First-principles data

crystal, space group, system, lab value, theory, V/N [Å³/atom]
NaCu2PSe4, "I-42m, No. 121", -, -, PBEsol, 21.9
CdLaPt2Al2, P-3m1, -, -, PBEsol, 19.4
SrAg2Ga, "R-3m, No. 166", -, -, PBEsol, 23.7
Mg2ZnO3, "P-3m1, No. 164", -, -, PBEsol, 9.5
ordered BaZr0.5Ti0.5O3, "Fm-3m, No. 225", -, -, r2SCAN, 13.8
ordered Zr2As0.5P0.5, "Imma, No. 74", -, -, MACE-MPA-0 (machine-learned potential), 18.6
Ni4Sn5Ge3, P-43m, +2.4% uniaxial strain along [001], -, PET-OMat-S (machine-learned potential), 19.1
Hf2PtNiGe2, "P-4m2, No. 115", -, -, PET-OMat-S (machine-learned potential), 18.2
ordered Mg0.5Cd0.5SnPAs, "P1, No. 1", -, -, r2SCAN, 26.6
CrWPt2, "C2/m, No. 12", -, -, PET-OMat-S (machine-learned potential), 14.8
LaHS2, "P2_1/m, No. 11", -2% uniaxial strain parallel to [100], -, PET-MAD-S 1.6 (machine-learned potential), 22.2
1T-ZrTe2, -, +3% uniaxial strain parallel to [11-20], -, rVV10, 31.8
NiSe2, P-3m1, -, NiSe2 (Pa-3): volume = 17.67 Å³/atom (diffraction), LDA, 16.8
LaCu2InO4, "P-3m1, No. 164", -, -, HSE06, 16.0
NaMgSb, "P4/nmm, No. 129", -, volume = 27.57 Å³/atom (diffraction), r2SCAN, 27.4
CsCl-type NiMn, -, +0.8% uniaxial strain parallel to [110], unstrained NiMn (Pm-3m): volume = 13.23 Å³/atom (diffraction), MEAM (force field), 11.6